Relaxed structures from a DFT study of BAs (F-43m) with Te on 3.12% of the As sites (1.1×10²¹ cm⁻³); periodic array of neutral dopants, at the undoped r2SCAN lattice

They can include metastable forms, forms that only their symmetry keeps from distorting, and reference structures, such as a clean host or a free molecule. Many lattices were held, and may come from another functional.

A doped cell (31 As, 32 B and 1 Te atoms), relaxed in r2SCAN on the undoped crystal's lattice:
64
Lattice="9.5689 0 0 0 9.5689 0 0 0 9.5689" pbc="T T T"
B 7.176 2.393 -0.001
B 4.783 4.787 0.003
B 2.391 7.178 0.003
As 1.219 1.195 1.174
As 5.954 1.202 1.174
As 3.589 3.593 1.197
As 8.368 3.615 1.174
As 1.197 5.984 1.197
As 5.977 5.981 1.197
As 8.375 8.35 1.175
As 3.585 8.372 1.197
B 0.084 2.48 2.31
B 7.09 9.486 2.31
B 2.395 0.003 2.397
B 4.779 2.393 2.397
B 2.402 4.797 2.392
B 7.176 4.791 2.397
B 4.772 7.168 2.392
B 9.566 7.174 2.397
As 3.587 1.198 3.591
Te 8.371 1.198 3.592
As 1.22 3.616 3.595
As 5.954 3.616 3.588
As 3.587 5.983 3.592
As 8.372 5.982 3.592
As 1.219 8.35 3.588
As 5.954 8.35 3.595
B 4.779 0.003 4.787
B 2.395 2.393 4.787
B 4.772 4.797 4.792
B 9.566 4.791 4.787
B 2.401 7.168 4.792
B 7.176 7.174 4.787
B 7.09 2.48 4.873
B 0.084 9.486 4.873
As 1.22 1.202 6.009
As 5.954 1.195 6.009
As 3.585 3.593 5.986
As 8.375 3.616 6.009
As 1.197 5.981 5.986
As 5.977 5.984 5.986
As 8.368 8.35 6.009
As 3.589 8.372 5.986
B 7.176 0.003 7.184
B 4.772 2.398 7.191
B 9.566 2.393 7.184
B 2.391 4.787 7.18
B 7.171 4.797 7.191
B 0.003 7.168 7.191
B 4.783 7.178 7.18
B 2.402 9.567 7.191
As 3.587 1.198 8.376
As 8.371 1.198 8.376
As 1.197 3.593 8.375
As 5.977 3.593 8.378
As 3.587 5.983 8.376
As 8.371 5.983 8.376
As 1.197 8.372 8.378
As 5.977 8.372 8.375
B 9.566 0.003 9.568
B 2.402 2.398 9.562
B 0.003 4.797 9.561
B 7.171 7.168 9.561
B 4.772 9.567 9.561
